DFT results

VRb$_{2}$I$_{5}$Br [Fmm2] by r2SCAN+U+rVV10 -> heat of formation -1.05 eV/atom
TbN [Fm$\bar{3}$m] by r2SCAN -> heat of formation -1.94 eV/atom; vs measured: formation enthalpy -350 kJ/mol, or -1.8 eV/atom (powder, 298 K, oxide melt solution calorimetry)
Y2FePt9 [P4/mmm] by r2SCAN -> heat of formation -0.79 eV/atom
VK$_{3}$Te$_{2}$Se$_{2}$ [Fmm2] by r2SCAN+rVV10 -> heat of formation -1.05 eV/atom
ZnNi$_{5}$P [P4/mmm] by r2SCAN -> heat of formation -0.33 eV/atom
VSnCs$_{2}$Br$_{6}$ [Fm$\bar{3}$m] by r2SCAN+U+rVV10 -> heat of formation -1.45 eV/atom
C$_{17}$H$_{16}$O$_{3}$ [Pc] by r2SCAN+rVV10 -> heat of formation -0.17 eV/atom
AlPd$_{2}$Ca$_{2}$ [Fdd2] by r2SCAN -> heat of formation -0.77 eV/atom
Ca3Ag5 [P-62m] by r2SCAN -> heat of formation -0.26 eV/atom
Ir$_{3}$RhFe$_{4}$ [Pmmm] by r2SCAN -> heat of formation -0.21 eV/atom
C$_{12}$H$_{24}$CoN$_{18}$O$_{10}$ [P$\bar{1}$] by r2SCAN+rVV10 -> heat of formation -0.43 eV/atom
Rh$_{3}$Ca$_{2}$P$_{2}$ [C2/m] by r2SCAN -> heat of formation -0.92 eV/atom